Simulation summary

Calculations on Hf1 O4 Zn2 in C2/m, No. 12 ((010) biaxial strain, ε = +1%) with DFT (r2SCAN) yield a calculated E_gap of 3.27 eV. Calculations on Au1 Pt5 in P4/mmm, No. 123 ((001) biaxial strain, ε = +1.2%) with SevenNet-0 (machine-learned potential) yield an E_strain of 1.422 meV atom⁻¹ and a half-trace of the in-plane stress tensor (compression negative) of 1.116 GPa. With PBEsol+D3+SOC, we obtain for As1 Au1 Cs2 in Cmcm, No. 63 (under an applied pressure of 4 GPa) a calculated E_gap of 0.49 eV. Calculations on Cu2 Ni1 Sc3 in P4/mmm, No. 123 with DFT-PBEsol yield a (ρλ)_ab of 8.217 10⁻¹⁶ Ω m², a ρ0 × λ (∥ c) of 10.66 10⁻¹⁶ Ω m², a Poisson's ratio (Voigt–Reuss–Hill average) of 0.314, a speed of sound (longitudinal, polycrystalline) of 5.465 km s⁻¹, a transverse elastic wave velocity in the polycrystal of 2.848 km s⁻¹ and a Debye characteristic temperature from elastic data of 375.8 K. Calculations on Ag5 Sr1 in F-43m, No. 216 (under an applied pressure of 1 GPa) with HISS yield a lowest ω_opt(Γ) (< 0 if imaginary) of 52.30 cm^-1. Calculations on Nb4Cr in R-3m with DFT (r2SCAN) yield a cell volume per atom of 16.7 A^3/atom. With HISS+SOC, we obtain for Cd1 Cu2 Pb1 S2 Se2 in Fmm2, No. 42 (remark: doubtful) a calculated minimum vertical band gap of 0.652 eV. With DFT (r2SCAN), we obtain for chalcopyrite AgGaS2 (+0.75% [001] uniaxial strain) a lowest ω_opt(Γ) (< 0 if imaginary) of 34.92 cm^-1, a relative permittivity εr (electronic contribution, averaged over directions) of 6.251 and a mean long-wavelength refractive index of 2.500. Measurements on unstrained AgGaS2 (chalcopyrite, I-42d) find an electronic permittivity of 5.7 and a refractive index of 2.4 (mid-infrared). Calculations on Co2 Ru1 Si2 in I4/mmm, No. 139 ((001) biaxial strain, ε = +1%) with mBEEF yield a cell volume per atom of 11.9 A^3/atom. Calculations on B2 RhAl ((111) biaxial strain, ε = -1%) with DFT (r2SCAN) yield a cell volume per atom of 13.0 A^3/atom. Calculations on Mg2 Pd1 Si2 in P4/mbm, No. 127 with DFT (LDA) yield an average DOS within approximately ±0.2 eV of the Fermi level of 0.357 states/eV per atom. Calculations on Co2 Fe1 Si1 in Fm-3m, No. 225 ((001) in-plane biaxial strain of +2.25%, no out-of-plane cell relaxation) with DFT-PBEsol yield a total magnetic moment per atom of 1.35 μ_B/atom. As measured, unstrained Co2 Fe1 Si1 (L2_1 Heusler, Fm-3m) has a saturation moment per atom of 1.492 μB (5 K, SQUID magnetometry). Calculations on ordered SrS0.5Se0.5 in R3m, No. 160 with WC (remark: doubtful: it includes the strain energy of another functional's geometry) yield a ΔE (vs. P4/mmm phase) of 75.41 meV atom⁻¹. With DFT (r2SCAN), we obtain for Ca1 La2 O6 Ti1 in R-3, No. 148 (using the La2PbTiO6 cell parameters) a calculated E_gap of 3.46 eV. With DFT-PBEsol, we obtain for Al1 Ca1 Ge1 Pd1 in R3m, No. 160 (remark: without LO-TO splitting) a top zone-centre optical mode of 328 cm^-1. Calculations on La6 Lu1 O2 Sc1 in Fm-3m, No. 225 ((001) biaxial strain, ε = -1%) with rMS-RPBEl yield a cell volume per atom of 26.9 A^3/atom. Calculations on Hf1 N4 Zr2 in Cm, No. 8 with DFT-PBEsol yield a VRH shear modulus G of 119.2 GPa, a Young's modulus E in the Hill approximation of 298.3 GPa, a highest phonon frequency at q = 0 for the cell used in the calculation of 734.1 cm^-1, a Hf3N4–Zr3N4 mixing energy (C2/m endmembers as reference) of 2.030 meV atom⁻¹, a Poisson's ratio (Voigt–Reuss–Hill average) of 0.251 and a speed of sound (longitudinal, polycrystalline) of 6.918 km s⁻¹. With PBE0-1/3, we obtain for As2 Mg1 Na1 Rb1 Zn1 in Pmm2, No. 25 a calculated E_gap of 2.02 eV. With DFT (r2SCAN), we obtain for BaMgPH in P63mc a calculated E_gap of 1.53 eV. With PET-OMat-S (machine-learned potential), we obtain for Sn1 Ta1 Ti2 in P4/mmm, No. 123 a VRH shear modulus G of 57.70 GPa, a Young's modulus E in the Hill approximation of 150.3 GPa, a single-crystal elastic constant C11 of 172.2 GPa, a single-crystal elastic constant C12 of 122.6 GPa, a single-crystal elastic constant C13 of 86.64 GPa and a single-crystal elastic constant C33 of 207.7 GPa. With HSEsol+SOC, we obtain for CaCu2Sn2 in C2/m a cell volume per atom of 20.7 A^3/atom. Calculations on Ge4 Hf1 V4 Zr3 in I4mm, No. 107 with HISS yield a cell volume per atom of 16.5 A^3/atom. With HSEsol, we obtain for Se3 Sn2 Te1 Zn2 in Cm, No. 8 a cell volume per atom of 27.3 A^3/atom. Calculations on HfTiWPd in P4mm (on the lattice of HfTiNbPd) with SOGGA11 yield an average DOS within approximately ±0.2 eV of the Fermi level of 0.731 states/eV per atom and a ⟨vF⟩ of 3.868 10⁵ m/s. Calculations on SnPb2O6 in C2/m with DFT (r2SCAN) yield a calculated E_gap of 0.60 eV. Calculations on Al4 Mo1 Nb7 in I4/mmm, No. 139 with DFT-PBEsol yield a bulk modulus B of 169 GPa. With DFT (LDA), we obtain for H in I4/mmm, No. 139 (remark: without LO-TO splitting) a top zone-centre optical mode of 4079 cm^-1. Experiment gives H2 (P63/mmc) a highest zone-centre phonon of 4150 cm⁻¹ (coherent Raman spectroscopy of the Q1(0) vibron). Calculations on Pb3 Se4 Sn2 Te1 in R3m, No. 160 ([0001]–[1-100] shear strain: +6.75%) with hybrid DFT (HSE06) yield a calculated E_gap of 0.42 eV. Calculations on Fe3 Pd2 in I4/mmm, No. 139 with DFT (LDA) yield a total magnetic moment per atom of 1.66 μ_B/atom. Calculations on NbWMoMn in Imm2 with hybrid DFT (HSE06) yield a cell volume per atom of 14.9 A^3/atom. Calculations on Sr2Al3 in Fdd2 with DFT-PBEsol yield an average DOS within approximately ±0.2 eV of the Fermi level of 0.599 states/eV per atom, a VRH shear modulus G of 23.19 GPa, a Young's modulus E in the Hill approximation of 58.27 GPa, a Poisson's ratio (Voigt–Reuss–Hill average) of 0.256, a speed of sound (longitudinal, polycrystalline) of 4.743 km s⁻¹ and a transverse elastic wave velocity in the polycrystal of 2.715 km s⁻¹. Calculations on Ba3 O7 Sn2 in Cmmm, No. 65 ((001) biaxial strain, ε = -1%) with DFT (r2SCAN) yield a static dielectric constant of 20.6.